DFT results

* diamond cubic tin: GFN1-xTB (tight binding) (remark: without LO-TO splitting) highest-frequency Γ mode without LO–TO splitting 214 cm-1 [expt.: Sn (alpha-Sn, diamond structure, Fd-3m): highest zone-centre phonon 197 cm⁻¹ (film, Raman spectroscopy)]
* trigonal YScInN3 (P3m1), lattice fixed to that of YScGaN3: HSE computed electronic band gap 2.23 eV
* rhombohedral ordered GaP0.4As0.6 (R3m): GGA-PBEsol computed lowest direct bandgap 0.837 eV [expt.: GaP0.4As0.6 (alloy, F-43m): band gap 1.91 eV (300 K)]
* monoclinic Li2MnF5 (C2/c): PBE+U heat of formation -3.02 eV atom⁻¹
* hexagonal NiCuAl6 (P-6m2), at 3 GPa: DFT-LDA average volume per atom 14.1 Å^3/atom
* trigonal MgIn2HfO6 (P-3m1), uniaxially strained by +2.25% along [11-20], zero transverse strain: GGA-PBEsol electron effective mass m* 0.29 mₑ
* tetragonal vanadium nitride (I4/mmm): GGA-PBE DOS near EF (about ±0.4 eV) 0.839 states/eV per atom, frequency of the highest optical mode at Γ in the computed cell 511.8 cm-1, maximum local spin moment 0.247 μ_B
* B20 nickel monosilicide: revTPSS DOS near EF (about ±0.2 eV) 0.329 states/eV per atom
* cubic sodium iodide (Fm-3m): PBE+D3 average volume per atom 32.9 Å^3/atom [expt.: volume 33.90 Å³/atom (diffraction)]
* YSc2InN4 (Pmm2), +2.4% biaxial strain in the (001) plane: GGA-PBEsol average volume per atom 12.9 Å^3/atom
* Li4OI2, freestanding sheet, +2.25% equibiaxial in-plane strain: PET-OMAD-S (machine-learned potential) energy relative to the unstrained structure 4.208 meV/atom, mean in-plane 2D stress (positive = tensile) 1.252 N/m
* rutile tin dioxide, +2% strain applied along the [100] axis: GGA-PBEsol c-axis lattice parameter 3.208 angstrom, ρ_calc 6.799 g cm⁻³, mean NN distance 2.073 angstrom, shortest O nearest-neighbour distance 2.073 angstrom, longest O bond length in the first coordination shell 2.076 angstrom, ⟨ε⊥⟩ -0.759 % [expt.: unstrained SnO2 (cassiterite, P42/mnm): density 6.95 g/cm³ (single crystal); unstrained SnO2 (rutile, P42/mnm): a = 4.738, c = 3.188 Å (299 K, X-ray diffraction)]
* monoclinic MnPd (C2/m): GGA-PBE (remark: not the ground state) DOS near EF (about ±0.2 eV) 0.439 states/eV per atom, average electron speed at the Fermi level 5.190 10⁵ m/s, spin polarisation in the vicinity of the Fermi level -28.28 %, maximum local spin moment 3.852 μ_B [expt.: MnPd (CuAuI type, P4/mmm): ordered moment 4.4 μB (for Mn, 298 K, neutron diffraction)]
* orthorhombic ordered NbAs0.5P0.5 (Imm2): GGA-PBEsol (remark: doubtful: it includes the strain energy of another functional's geometry) heat of formation -0.90 eV atom⁻¹
* Fe4Co2PtNi (Amm2), -3.6% uniaxial strain along [100]: GGA-PBEsol longest Co bond length in the first coordination shell 2.899 angstrom, ⟨ε⊥⟩ 1.227 %
* chalcopyrite copper gallium telluride (I-42d): PW91 average volume per atom 28.6 Å^3/atom
* V2WMoSi8 (Cmm2): DFT-LDA average volume per atom 12.8 Å^3/atom
* orthorhombic CSi2O6 (C222): GGA-PBEsol (remark: doubtful) hole eff. mass (directional harmonic avg.) 2.215 mₑ
* orthorhombic ordered InP0.75As0.25 (Amm2): GGA-PBE (remark: doubtful: it includes the strain energy of another functional's geometry) heat of formation -0.24 eV atom⁻¹
* monoclinic NiCuAl2 (P2/m): revPBE (remark: doubtful: it includes the strain energy of another functional's geometry) heat of formation -0.25 eV atom⁻¹
* InGaSeTe (P-6m2), at 1 GPa: PBE+D3(BJ) unit-cell parameter a 4.021 angstrom, c-axis lattice parameter 16.39 angstrom, ρ_calc 5.660 g cm⁻³, mean NN distance 2.634 angstrom
* GeBi3SbTe7 (P3m1), +3% biaxial strain in the (0001) plane: HSE06@PBE (remark: doubtful: the step to a band edge, which was taken from another method's bands, may not hold here) computed lowest direct bandgap 0.367 eV
* orthorhombic WVO4 (Cmmm): MACE-MPA-0 (machine-learned potential) (remark: doubtful: it relaxed to a cell whose proportions differ from the given one's by over 8%) bulk modulus B0 186 GPa
* rhombohedral ordered Ga0.5Al1.5O3 (R-3), under biaxial strain of -2% in the (0001) plane: HSE06@PBE computed electronic band gap 6.82 eV [expt.: Ga0.5Al1.5O3 (alloy, R-3c): band gap 7.88 eV (film, XPS energy-loss onset)]
* K2NiF4-type La2NiO4: GGA-PBE DOS near EF (about ±0.2 eV) 0.424 states/eV per atom, spin polarisation in the vicinity of the Fermi level -76.85 %, maximum local spin moment 0.925 μ_B [expt.: La2NiO4 (phase not stated): ordered moment 1.68 μB (for Ni, neutron diffraction)]
* NbWS3Se (P3m1), -2.4% biaxial strain in the (0001) plane: GFN1-xTB (tight binding) computed electronic band gap 0.00 eV
* hcp rhenium (P63/mmc), under biaxial strain of +1% in the (11-20) plane: GGA-PBE strain component in the direction normal to (11-20) -0.782 %
* SnGeBi2Te5 (R3m): AM05 computed electronic band gap 0.23 eV
* monoclinic ordered Si0.5Ge0.25Sn0.25 (Pm): PET-MAD-S 1.6 (machine-learned potential) (remark: without LO-TO splitting) highest-frequency Γ mode without LO–TO splitting 457 cm-1
* PbGeSSe (Pmc21), -1% biaxial strain in the (010) plane: GGA-PBEsol (remark: doubtful) electron effective mass m* 0.21 mₑ
* tetragonal ordered Cd0.5Zn0.5S (P-4m2): PBE0 computed electronic band gap 3.10 eV
* tetragonal AlCu (P4/mmm): DFT-LDA (remark: doubtful) average electron speed at the Fermi level 8.918 10⁵ m/s